CaLa4Au5 [P4/mmm]
functional: r2SCAN
average DOS within approximately ±0.2 eV of the Fermi level: 0.748 states/eV per atom

potassium arsenide (KAs) [P2_12_12_1, orthorhombic], (001) slab, 5.8 Å thick
functional: HISS
ionization potential (IP): 2.39 eV

V7Pd [I4/mmm], Pt substituting for Pd, 1 in 4
functional: PBEsol
average DOS within approximately ±0.4 eV of the Fermi level: 0.998 states/eV per atom

NbWMo2Te8 [Pm]
functional: rev-vdW-DF2
average DOS within approximately ±0.4 eV of the Fermi level: 0.370 states/eV per atom

ScGe2 [Cmcm], (100) surface, 3.9 Å film
functional: HSE06
calculated band gap: 0.00 eV
measured: bulk ScGe2 (Cmcm): band gap 0 eV (a metal, no gap)

Mo-Rh-Al compound MoRh2Al [P4/mmm, tetragonal], neutral O interstitial, 32-atom host supercell, chemical potentials taken from the elemental phases
functional: r2SCAN
E_f: 0.70 eV

copper titanium germanide (CuTiGe) [I4/mmm, tetragonal], (001) slab, 13.0 Å thick
functional: PBEsol
surface formation energy: 1.73 J/m^2

Mg-Sc-Ni compound MgScNi4 [F-43m, cubic], neutral Sc-on-Ni antisite, 24-atom host supercell, chemical potentials taken from the elemental phases
functional: SCAN+rVV10
remark: doubtful: it includes the strain energy of another functional's geometry
E_f: 0.83 eV

hafnium nitride (Hf3N) [P6_322, hexagonal], neutral N monovacancy, 24 atoms per supercell
functional: HISS
average DOS within approximately ±0.4 eV of the Fermi level: 0.333 states/eV per atom

Tl2CrF6 [P-3m1], (11-20) surface, 8.7 Å film
functional: WC
remark: doubtful: it includes the strain energy of another functional's geometry
surface formation energy: 0.27 J/m^2

MgCdSTe [R3m, rhombohedral], (11-20) slab, 10.8 Å thick
functional: HISS+SOC
ionization potential (IP): 5.90 eV

Mn-Au-Ag compound MnAuAg [I4mm, tetragonal]
functional: r²SCAN+rVV10
average DOS within approximately ±0.2 eV of the Fermi level: 0.318 states/eV per atom
average Fermi velocity: 8.315 10⁵ m/s
electron spin polarization in an energy window around E_F: -16.04 %
highest spin magnetic moment among all atomic sites: 4.202 μ_B

In4GaAl2N7 [Cm], Pb substituting for In (site 1 of 4), 1 in 8
functional: PBEsol
energy of substitution: 2.12 eV

Sr2N2I [C2/c, monoclinic], O on the N site, sublattice concentration 1/12
functional: PBEsol
average DOS within approximately ±0.4 eV of the Fermi level: 0.364 states/eV per atom

La2Ni4AgGe3 [C222]
functional: r2SCAN
average DOS within approximately ±0.4 eV of the Fermi level: 0.683 states/eV per atom

cesium calcium iodide (Cs2CaI4) [I4/mmm, tetragonal]
functional: rev-vdW-DF2
remark: doubtful: it includes the strain energy of another functional's geometry
ΔH_f: -1.89 eV atom⁻¹

ScPdCuSn [F-43m], Al substituting for Sn, 1 in 8
functional: HSE06
remark: doubtful: it includes the strain energy of another functional's geometry
energy of substitution: 0.03 eV

Pt-Ag compound Pt7Ag [Fm-3m, cubic], neutral H interstitial, 32 atoms per supercell
functional: r2SCAN
maximum host-atom displacement Δr_max: 0.078 Å

zirconium tantalum carbide (Zr3Ta5C8) [Cm, monoclinic], neutral C monovacancy (site 6 of 8), 48 atoms per supercell
functional: PBEsol
average DOS within approximately ±0.4 eV of the Fermi level: 0.269 states/eV per atom

Sc2Co3Al [P63/mmc], (10-10) surface, 8.7 Å film
functional: r2SCAN
highest spin magnetic moment among all atomic sites: 1.748 μ_B

AlB2-type chromium diboride, (10-11) slab, 5.8 Å thick
functional: PBEsol
surface formation energy: 1.71 J/m^2

SnZnSSe, Ga on the Zn site in a sheet, sublattice concentration 1/9
functional: PBEsol
remark: doubtful: the cell isn't fully relaxed
WF: 3.95 eV

titanium silicide (Ti5Si) [Cmmm, orthorhombic]
functional: WC
average DOS within approximately ±0.4 eV of the Fermi level: 1.307 states/eV per atom

Rb2H2Te [C2/c, monoclinic]
functional: HSE06
a: 10.63 Å
lattice constant b: 6.026 Å
cell parameter along the c axis: 10.51 Å
ρ: 3.170 g/cm3
average nearest-neighbor distance: 2.435 Å
lattice parameter β (conventional cell): 110.7 degrees

Zr-Co-Ag compound Zr4CoAg [P4/mmm, tetragonal], (110) slab, 4.5 Å thick
functional: HSE06
remark: doubtful: the cells may be in different spin or electronic states, so their differences needn't come from the stated change
magnetic moment: 0.06 μB per atom

Ir-Rh-Co compound Ir5Rh2Co7 [P3m1, trigonal]
functional: TPSS
average DOS within approximately ±0.4 eV of the Fermi level: 1.164 states/eV per atom
electron spin polarization in an energy window around E_F: -14.46 %
highest spin magnetic moment among all atomic sites: 1.887 μ_B

Sc4BBr3Cl2 [P-1, triclinic], Se on the Br site (site 1 of 2), sublattice concentration 1/9
functional: LDA
average DOS within approximately ±0.4 eV of the Fermi level: 0.400 states/eV per atom

CaBiO3 [R-3]
functional: HSE06
calculated band gap: 1.81 eV

Ti-Ta compound Ti2Ta, (10-11) film, t ≈ 9 Å, outermost Ti atoms replaced with Sc
functional: HSE06
average DOS within approximately ±0.2 eV of the Fermi level: 0.903 states/eV per atom

Fe5AgPt3Ni [Pmm2]
functional: HSE06
remark: doubtful: it includes the strain energy of another functional's geometry
energy of mixing ΔE_mix (reference states: Fe5Pt4Ni and Fe5Ag4Ni, both in space group Pmmm): -14.5 meV atom⁻¹

Ru2IrCo2 [R3m], Au substituting for Co (next to 6 Co and 6 Ru), 12.5% Au
functional: PBEsol
a: 2.637 Å
cell parameter along the c axis: 31.76 Å
average distance from the impurity site to the 12 nearest atoms: 2.658 Å
volumetric strain based on volume per atom: 2.663 %

Na2GeHfSe4 [P2/m, monoclinic], neutral Na monovacancy (site 2 of 2), 32-atom host supercell, chemical potentials taken from the elemental phases
functional: PBEsol
E_f: 1.80 eV